NaLi2As (P63/mmc) by DFT-r2SCAN → net moment 0.00 μB per atom
AgBa2O2I (R-3m), (10-14) surface by r2SCAN+rVV10 → ionization potential 4.48 eV
Heusler AlTiNi$_{2}$ by DFT-r2SCAN → mean energy of a set of vacancies 1.48 eV
ilmenite SnZnO$_{3}$(11-20) by HSE06, with the vacuum from r2SCAN+rVV10 → ionisation energy by HSE06 8.92 eV, electron affinity by HSE06 5.52 eV
Ru: the Ru(0001) surface with 3 N and 2 H added, structure c95a83 by our DFT code (PBEsol) → energy from the start -1.15 eV
MoTe2, doped with 10^19.4 cm⁻³ Nb, grown at 675 °C with anion share 0.1 by VASP (PBEsol with hybrid band edges) → log10 of the holes per cm³ 18.83, supersaturation -0.530 eV
ThCaGe$_{3}$(001) (P-4m2) by DFT-r2SCAN → surface energy 0.49 J/m²
Sb center in GaN by VASP (HSE06 on PBE+U geometries) → level above the valence edge 1.189 eV, barrier to hole capture 0.581 eV, luminescence energy 1.78 eV, radiative electron capture coefficient 1.97 10⁻¹³ cm³/s
Na4Mg3Sb2O10 (P1), element: Na, temperature: 600, vacancies: 2 by PET-MAD corrected by r2SCAN, by classical dynamics → log10 of Na's tracer diffusion coefficient (or its upper limit) at 600 K with 2% of its sites empty, in dynamics under a potential corrected by DFT -7.13 cm²/s, log ionic conductivity of Na (or its upper limit) at 600 K with 2% of its sites empty -1.91 log₁₀ of S/cm, activation energy of Na's diffusion with 2% of its sites empty, in dynamics under a potential corrected by DFT 0.39 eV
UNi10Si2 (P4/nmm) by DFT-r2SCAN → volume 11.7 Å³ per atom
GaTeCl (P3m1) by r2SCAN+rVV10 → volume 30.6 Å³ per atom [experimental value: GaTeCl (Pnnm): volume = 28.80 Å³/atom (diffraction)]
Ru$_{2}$ThLa(100) (Pm-3m) by r2SCAN+rVV10 → surface energy 1.30 J/m²